DFT results

V₂O₅ (vanadium pentoxide) (P2₁/m); r²SCAN+rVV10; energy cost of exfoliation per unit area (ΔE_exf): 16.6 meV Å⁻²
Pb₂Ti₅O₁₂ (P2₁/m); r²SCAN+U+rVV10; formation energy per atom: -2.80 eV/atom
Ti₅Ge₄ (111) surface (Pnma); r2SCAN meta-GGA; surface energy σ: 1.84 J m-2
TcSn16Ge8Si7 (P-4); r2SCAN meta-GGA; volume per atom: 28.1 Å3/atom
GaAlGeO5 (P21/c), (102) surface; r2SCAN meta-GGA; ionization energy: 7.26 eV
Mg₃TeSe₂ (01-13) surface (P-3m1); r2SCAN meta-GGA; surface energy σ: 0.40 J m-2
CaSn (Cmcm); DFT (PBEsol); formation energy per atom: -0.69 eV/atom [experiment: formation enthalpy = -38 kcal/mol (298 K)]
Ba₈Ta₁₆O₂₄(PTeO₃)(PO₄)₁₅ (R3); r2SCAN meta-GGA; theoretical density: 5.48 g/cc; signed distance to the hull of all other phases (positive above): 13 meV atom⁻¹; atomisation energy per atom: 6.42 eV/atom
BeGeN₂ (Pna2₁); HSE06 hybrid DFT; net spin moment: 0.00 μB/atom
RhCuAl₂ (111) surface (Fm-3m); r2SCAN meta-GGA; surface energy σ: 1.58 J m-2
CsTi₂O₄F (Pna2₁); r2SCAN meta-GGA; energy gain on self-trapping of an excess electron: 0.78 eV; depth of the electron polaron state below the conduction band minimum: 1.77 eV; self-trapping energy of a metal- or metalloid-centered electron polaron: 0.78 eV
HoPt₈ (I4/mmm); r2SCAN meta-GGA; incompressibility: 232 GPa
Y₂Pd (107) surface (I4/mmm); r2SCAN meta-GGA; surface energy σ: 0.99 J m-2
InBO₂ (R-3); r2SCAN meta-GGA; volume per atom: 14.0 Å3/atom
HfTa₂C₂ (P-3m1); r2SCAN meta-GGA; formation energy per atom: -0.74 eV/atom
Zn7AlOF15 (Pmm2); r²SCAN+rVV10; volume per atom: 11.1 Å3/atom
Ti₈C₇ (P-1); r2SCAN meta-GGA; incompressibility: 227 GPa
BeCl₂ (beryllium chloride) (R3m), (10-14) slab; r²SCAN+rVV10 (remark: may be polar); surface energy σ: 0.18 J m-2
Ca₂HfGeO₆ (P2₁/c); HSE06, of the electrons alone, at long wavelengths; birefringence δ: 0.008; index of refraction (n): 1.951
FeB₂ (iron diboride) (Pnma); r2SCAN meta-GGA; formation energy per atom: -0.14 eV/atom
NaLiTe (100) surface (Pnma), against: InP; r²SCAN+rVV10 (remark: about 0.9 eV more on a face of like energy); ionisation energy I at the semilocal level: 3.60 eV; electron affinity (semilocal DFT): 0.54 eV
L12 hafnium trialuminide (111) surface; r2SCAN meta-GGA; surface energy σ: 1.08 J m-2
Ag₂S (silver sulfide) (Cmcm); r2SCAN meta-GGA; formation energy per atom: -0.12 eV/atom [experiment: Ag2S (α): formation enthalpy = -31.8 kJ/mol (298 K)]
LiBO₂ (lithium metaborate) (P3₁21); r2SCAN meta-GGA; volume per atom: 7.4 Å3/atom [experiment: LiBO2 (P21/c): volume = 9.26 Å³/atom (diffraction)]
CuAlGeSiP₄ (Pc); r2SCAN meta-GGA; formation energy per atom: -0.34 eV/atom
Ag3TaTe4 (P-43m), (100) surface, against: TiO2; band alignment (HSE06, as a correction to r²SCAN+rVV10); ΔEc vs rutile TiO₂ (HSE06, most stable face): 2.17 eV; HSE06 hole injection barrier from rutile TiO₂: -3.66 eV; lower of the electron and hole barriers from rutile TiO₂ at the HSE06 level: -3.66 eV
Sr₂Zr₅N₈ (Cm); the RPA on the rivals' mixture (on r²SCAN's orbitals); ΔE_RPA relative to the competing phase mixture: 38 meV atom⁻¹
Cs₂Na₂SnSi₁₁As₁₀P₂ (Pm); r2SCAN meta-GGA; computed band gap: 1.63 eV
NiPd4InAs (P4/mmm); r2SCAN meta-GGA; net spin moment: 0.00 μB/atom
NdGaO₃ (neodymium gallate) (Pnma), (121) slab, against: InP; band alignment (HSE06, as a correction to r²SCAN) (remark: about 0.6 eV less on a face of like energy; 4f levels left out); HSE06 VBO for holes coming from InP: 2.24 eV
HfVS₄ (P2/m); r²SCAN+rVV10; formation energy per atom: -1.36 eV/atom
Ca2Al2Sn2O9 (Pbcn); HSE06 hybrid DFT; computed band gap: 4.89 eV